PBE+U gives K3VB2O6 [Pnnm] a lattice constant a of 6.628 Å, a lattice constant b of 9.099 Å and a lattice constant c of 5.312 Å.
LDA predicts that BAlSb2 [P3m1, #156] has a volume of 23.1 Å³/atom.
r²SCAN predicts that CoNiCuAl3 [Amm2] has a formation energy of -0.49 eV/atom.
In the lab, WS2 (P63/mmc) shows a bulk modulus of 61 GPa. rev-vdW-DF2 predicts that 1T-WS2 [P-3m1, #164] has a bulk modulus of 51 GPa.
SevenNet-0 (machine-learned potential) predicts that Hf3Ge3N8 [R3, #146] has a lowest optical phonon at the zone centre (negative if imaginary) of 75.89 cm⁻¹.
GGA-PBEsol predicts that Al3PN2 [Cmc2_1, #36] (remark: without LO-TO splitting) has a highest zone-center phonon of 675 cm-1.
In experiments on NaZnSb (P4/nmm), the volume is 24.61 Å³/atom (diffraction). r²SCAN predicts that NaZnSb [P4/nmm] has a volume of 24.3 Å³/atom.
GGA-PBE gives MnP-type WP (-1% [100] uniaxial strain) a longest distance from W to its first shell of neighbours of 2.560 Å and a mean transverse strain of 0.287 %.
GGA-PBEsol gives CdMgSe2 [P3m1, #156] a theoretical band gap of 1.27 eV.
When Co2Si (Pnma) is measured, the volume is 10.89 Å³/atom (diffraction). GGA-PBEsol predicts that Co2Si [P63/mmc] has a volume of 10.4 Å³/atom.
PET-OMAD-S (machine-learned potential) predicts that Mg4S2SeTe [R3m] has an elastic constant C44 of 11.03 GPa.
GGA-PBEsol predicts that TaNbN2 [P321, #150] (-0.75% [1-100] uniaxial strain) has a lattice constant a of 5.160 Å, a lattice constant c of 5.796 Å, a density of 11.19 g/cm³, a mean distance to the nearest neighbour of 2.071 Å, a shortest distance from Nb to its first shell of neighbours of 2.036 Å and a longest distance from Nb to its first shell of neighbours of 2.160 Å.
PET-OMAD-S (machine-learned potential) predicts that wurtzite SiGe [P6_3mc, #186] has a bulk modulus of 76 GPa.
GGA-PBEsol predicts that Ru2GeSi [Pmn2_1, #31] (+0.5% (001) biaxial strain) has a volume of 14.0 Å³/atom.
GGA-PBE gives Zr3Si3N8 [Pm, #6] a density of 4.089 g/cm³, a mean distance to the nearest neighbour of 1.835 Å, a lattice constant a of 7.987 Å, a lattice constant b of 3.178 Å, a lattice constant c of 8.384 Å and a β of the conventional cell of 116.3 °.
GGA-PBE predicts that SiGe2P4 [P2_1/m, #11] has a density of 3.024 g/cm³, a mean distance to the nearest neighbour of 2.307 Å, a lattice constant a of 9.910 Å, a lattice constant b of 3.800 Å, a lattice constant c of 9.926 Å and a β of the conventional cell of 119.1 °.